Simulation summary

* C (Fd-3m): LAK TO phonon frequency at Γ 1342 cm⁻¹, long-wavelength LO phonon frequency ω_LO 1342 cm⁻¹ [experiment: zone-centre TO phonon = 167 meV (diamond, single crystal, triply degenerate Raman mode, type IIb, luminescence), zone-centre LO phonon = 1332 cm⁻¹ (diamond)]
* spinel Cr2O4Zn: GGA-PBEsol C33 266 GPa, C44 66.6 GPa, C66 66.6 GPa
* cubic Hf3N4: HSE06, corrected for spin-orbit coupling calculated VBM–CBM gap 1.8 eV [experiment: band gap = 2.05 eV (soft X-ray absorption and emission spectroscopy)]
* skutterudite LaOs4Sb12: r2SCAN+D4 E_f -0.3 eV/atom
* half-Heusler CoSbZr: LAK E_f -0.6 eV/atom
* full-Heusler GeRu2Ti: revTPSS a-axis lattice constant 6.019 Å [experiment: a = 6.034 Å (polycrystal, 300 K, powder X-ray diffraction)]
* wurtzite-derived N3PZn2, on the r2SCAN structure: r2SCAN with independent particles and HSE06's gap, where absorption reaches 1 per μm (remark: by direct transitions alone, 0.88 eV above the indirect gap) calculated optical bandgap 5.05 eV [experiment: optical gap = 3.7 eV (at an unstated temperature, by diffuse reflectance spectroscopy, on a powder)]
* distorted inverse spinel CuLiO4V: r2SCAN+U cell volume per atom 10 Å^3/atom [experiment: volume = 10.29 Å³/atom (diffraction)]
* lutetium nickel silicide LuNiSi3 (Cmmm, no. 65): HSE06 E_f -0.7 eV/atom
* B3Cd4LuO10 (Cm, no. 8): r2SCAN+rVV10 cell volume per atom 12 Å^3/atom [experiment: volume = 11.77 Å³/atom (293 K, diffraction)]
* β-MgMoO4 (C2/m, no. 12): LDA a-axis lattice constant 10.164 Å, lattice constant b 9.137 Å, lattice parameter c 6.983 Å, interaxial angle β 107.71 deg
* L12 ScPt3 (Pm-3m): AM05 cell volume per atom 15 Å^3/atom [experiment: volume = 15.50 Å³/atom (diffraction)]
* ClOV (Pmmn, no. 59): SCAN cell volume per atom 17 Å^3/atom [experiment: volume = 16.44 Å³/atom (diffraction)]
* Ba3NiTa2O9 (P-3m1): PBE+U (remark: of the electrons alone, at long wavelengths) refraction index 2.20, optical birefringence 0.0193
* monoclinic NbO4Sm, on the r2SCAN+D4 structure: r²SCAN ion-clamped dielectric constant 4.47
* alpha-GeSe (Pnma): r2SCAN+D3 (remark: D3 may have made this false) low-frequency dielectric constant 18
* skutterudite CeRu4Sb12: revPBE+D3 spin contribution to the Ce magnetic moment 0.60 μB
* FeB-type TiSi (Pnma): GGA-PBEsol cell volume per atom 14 Å^3/atom
* Zn3As2 (P42/nmc): r2SCAN+D3 a-axis lattice constant 8.262 Å, lattice parameter c 11.648 Å [experiment: a = 8.316, c = 11.76 Å (Zn3P2 type)]
* hcp Tc (P63/mmc): r2SCAN+D4 K_0 324 GPa [experiment: bulk modulus = 281 GPa (hcp, polycrystal, 298 K)]
* lanthanum gold germanide LaAu2Ge2 (I4/mmm, no. 139): LAK cell volume per atom 22 Å^3/atom
* hafnium silicide Hf3Si2 (P4/mbm, no. 127): r²SCAN a-axis lattice constant 6.997 Å, lattice parameter c 3.659 Å [experiment: a = 6.982 Å (powder, Debye-Scherrer X-ray diffraction)]
* rock-salt CaSe: r2SCAN+D3 a-axis lattice constant 5.896 Å [experiment: a = 5.91 Å (host lattice for dilute Eu2+ doping)]
* B3Ba6S12Sb (P2_1/c, no. 14): r²SCAN energy required to separate the solid into free neutral atoms 4.77 eV/atom